Simulation summary

According to HSEsol, tetragonal rutile stannic oxide (001) (8.0 Å slab) has an ionization potential of 7.75 eV. As measured, SnO2 (P42/mnm) has an ionisation energy of 7.9 eV (valence band maximum relative to vacuum). At the HSE level, a two-dimensional (2D) nanosheet of BiNbS2Se2 (Pm, #6) (thickness of 3 layers) (remark: doubtful) shows an ionization potential of 5.62 eV. According to LDA, carbon (001) (Ia-3, #206) (4.5-Å-thick slab passivated with hydrogen) has an ionization potential of 4.18 eV. At the r²SCAN level, Ge5Si (010) (Imm2, #44) (12.1-Å-thick slab passivated with hydrogen) shows an ionization potential of 4.48 eV. According to PBE0@PBE, hafnium orthosilicate (110) (F-43m, #216) (8.7 Å slab) has an ionization potential of 7.54 eV. According to GGA-PBE, Sn2STe (11-20) (R-3m, #166) (8.5 Å slab) has an ionization potential of 4.63 eV. At the HSE06@PBE level, a two-dimensional (2D) nanosheet of SnHfO3 (R-3, #148) (thickness 1 layer) shows an ionization potential of 6.21 eV. At the GGA-PBEsol level, the (110) surface of KNaLi2Te2 (Pmma) (4.6 Å film) shows an ionization potential of 3.96 eV. At the PBE0@PBE level, a two-dimensional (2D) nanosheet of CdSbSe3 (C2/m, #12) (thickness 1 layer) shows an ionization potential of 6.60 eV. At the HSE06@PBE level, Rb2ClI (110) (P4/mmm, #123) (14.6 Å slab) shows an ionization potential of 5.79 eV. According to GGA-PBE, the (11-20) surface of CuPt-ordered Ga2AsSb (R3m) (6.4 Å film) has an ionization potential of 4.80 eV. At the LDA level, a (100) film of NaHS (about 11 Å thick (on the ordered crystal's own axes), with K for the outermost Na) shows an ionization potential of 4.05 eV. According to GGA-PBEsol, the (110) facet of coloradoite (mercuric telluride) (6.9 Å slab) has an ionization potential of 4.88 eV. In the lab, HgTe (F-43m) shows an ionisation energy of 5.5 eV (photoelectric threshold). At the GGA-PBE level, Li2ClF (110) (P4/mmm, #123) (11.9 Å slab) (remark: doubtful: the cells may differ in a second way, such as a distortion that only some of them made, so their differences needn't come from the stated change) shows an ionization potential of 7.47 eV. At the GGA-PBEsol level, zinc(II) selenide (110) (12.0 Å slab) shows an ionization potential of 5.66 eV. As measured, it has an ionisation energy of 6.82 eV ((110) face). According to HSE03, a two-dimensional (2D) nanosheet of MoPBr (P63mc, #186) (thickness 1 layer) (remark: doubtful: the step to a band edge, which was taken from another method's bands, may not hold here) has an ionization potential of 6.47 eV. At the GGA-PBE level, SnSi2Ge3 (11-20) (P3m1, #156) (6.1-Å-thick slab passivated with hydrogen) shows an ionization potential of 4.69 eV. According to GGA-PBE, Zn2SeTe (11-20) (P3m1, #156) (4.2 Å slab) has an ionization potential of 5.79 eV. According to revPBE, gallium(III) antimonide (110) (13.2 Å slab) has an ionization potential of 4.27 eV. In experiments on the (110) surface of GaSb (F-43m), the ionisation energy is 4.76 eV (single crystal, (110) face, photoelectric threshold). At the PBE0@PBE level, a two-dimensional (2D) nanosheet of Mo4Se3STe4 (remark: doubtful) shows an ionization potential of 6.11 eV. According to HSE06@PBE, a two-dimensional (2D) nanosheet of BiAsN2F2 (C2/c, #15) (thickness 1 layer) has an ionization potential of 6.69 eV. At the r2SCAN+D3(BJ) level, a two-dimensional (2D) nanosheet of InGaSe2 (P3m1, #156) (thickness 1 layer) (remark: doubtful) shows an ionization potential of 6.12 eV. According to HSEsol, a neutral sulfur vacancy defect in a sheet of tungsten disulphide (biaxial strain ε_∥ = +1.2%, cell size 36 atoms) has an ionization potential of 6.12 eV. At the PBE+D3(BJ) level, the (110) surface of H4NBr (P-43m) (11.2 Å film) shows an ionization potential of 5.57 eV. According to r2SCAN+rVV10, In2AlSb2As (11-20) (P3m1, #156) (6.6 Å slab) has an ionization potential of 5.06 eV. According to GGA-PBEsol, the (010) surface of TaNbO5 (P21/m) (3.8 Å film) has an ionization potential of 6.77 eV. At the GGA-PBEsol level, cadmium tin diphosphide (11-20) (P3m1, #156) (6.2 Å slab) shows an ionization potential of 5.29 eV. At the HSE06@PBE level, NaNCO (11-20) (R3m, #160) (3.5 Å slab) shows an ionization potential of 7.63 eV. According to HSE06@PBE, a two-dimensional (2D) nanosheet of WMoSe4 (Pmmn, #59) (thickness 1 layer) has an ionization potential of 5.32 eV. At the rev-vdW-DF2 level, a two-dimensional (2D) nanosheet of bismuth trisulfide (R-3m, #166) (thickness of 2 layers) shows an ionization potential of 6.22 eV. According to GGA-PBE, LuNaSSe (100) (I41md, #109) (11.2 Å slab) has an ionization potential of 5.13 eV. According to GGA-PBEsol, gamma-cuprous iodide (110) (F-43m, #216) (10.6 Å slab) has an ionization potential of 4.63 eV. Experiment gives CuI (F-43m) an ionisation energy of 5.2 eV.